{"formula": "C15 ZrCo2", "sg": "Fd-3m", "expt.": "formation enthalpy -107 kJ/mol, or -0.371 eV/atom (298 K, direct synthesis calorimetry)", "xc": "RPBE", "formation energy from the elements [eV atom⁻¹]": -0.30}
{"formula": "calcium gallium oxide (CaGa2O4)", "sg": "Pna2_1, No. 33", "xc": "RPBE", "formation energy from the elements [eV atom⁻¹]": -2.08}
{"formula": "α-C2SiTi3", "xc": "revPBE", "formation energy from the elements [eV atom⁻¹]": -0.81}
{"formula": "praseodymium scandium oxide (PrScO3)", "sg": "Pnma, No. 62", "xc": "DFT (r2SCAN)", "formation energy from the elements [eV atom⁻¹]": -3.77}
{"formula": "α-Bi2O3", "sg": "P2_1/c, No. 14", "expt.": "formation enthalpy -138 kcal/mol (298 K)", "xc": "DFT (PBEsol)", "formation energy from the elements [eV atom⁻¹]": -1.25}
{"formula": "Ag2GeS3", "sg": "Cmc21", "expt.": "formation enthalpy -198 kJ/mol (298 K, EMF)", "xc": "r2SCANh", "formation energy from the elements [eV atom⁻¹]": -0.33}
{"formula": "rock-salt TmAs", "sg": "Fm-3m", "expt.": "formation enthalpy -72.8 kcal/mol (NaCl structure)", "xc": "vdW-DF-cx", "formation energy from the elements [eV atom⁻¹]": -1.57}
{"formula": "yttrium gallium garnet (Ga5O12Y3)", "xc": "r2SCAN+D4", "formation energy from the elements [eV atom⁻¹]": -2.87}
{"formula": "L12 CoPt3", "xc": "vdW-DF-cx", "formation energy from the elements [eV atom⁻¹]": -0.05}
{"formula": "α-F3Ga", "expt.": "formation enthalpy -3.0134 eV/atom (hexagonal)", "xc": "PET-OMat (a learned potential that was trained on PBE), at its own relaxed structure and not DFT's", "formation energy from the elements [eV atom⁻¹]": -2.57}
{"formula": "3C-CSi", "expt.": "formation enthalpy -65.3 kJ/mol (cubic, beta, 298.15 K)", "xc": "revTPSS", "formation energy from the elements [eV atom⁻¹]": -0.31}
{"formula": "rock-salt OV", "expt.": "formation enthalpy -431.8 kJ/mol (face-centred cubic, 298 K)", "xc": "rVV10", "formation energy from the elements [eV atom⁻¹]": -1.84}
{"formula": "bismuth tantalum oxide (BiTaO4)", "sg": "Pnna, No. 52", "xc": "DFT (PBE)", "formation energy from the elements [eV atom⁻¹]": -2.22}
{"formula": "hexagonal HoMnO3", "sg": "P6_3cm, No. 185", "xc": "r2SCAN+D4", "formation energy from the elements [eV atom⁻¹]": -3.12}
{"formula": "filled skutterudite CeOs4P12", "xc": "optB88-vdW", "formation energy from the elements [eV atom⁻¹]": -0.62}
{"formula": "type-I clathrate Ba4Cu3Ge20", "xc": "HSE06+D3", "formation energy from the elements [eV atom⁻¹]": -0.33}